Simulation summary

crystal; symmetry; functional; computed band gap E_g [eV]; measured
Pt₅PbSi; P4/mmm; DFT-PBEsol; 0.00; -
ordered Ba₀.₅Ca₀.₅I₂; P2/c; r²SCAN+rVV10; 4.14; -
LaSn₂; Cmcm; r²SCAN+rVV10; 0.00; -
K₂Ca₂Si₂O₇; P6₃/mcm; DD-RSH-CAM; 6.98; -
CaIn₂P₂; P6₃/mmc; DFT-HSE06; 1.13; -
CdSn₇Nb₈O₂₈; C2; r²SCANh; 2.84; -
cubic GaSb; -; HSE06+D3; 1.11; band gap 0.7 eV (cubic, 300 K)
MgZn3Te4; I-42m; HSEsol; 2.38; MgZn3Te4 (alloy, F-43m): band gap 2.4 eV (UV-vis-NIR transmittance)
Bi₆SbO₁₂; R3̄; DFT-r2SCAN; 0.00; -
β′-Mg₉Si₅; -; DFT-HSE06; 0.17; -
BeSiAsP; Cc; DD-r²SCANH with spin-orbit coupling; 1.79; -
Ca(SH)I; P6₃mc; DFT-HSE06; 4.76; -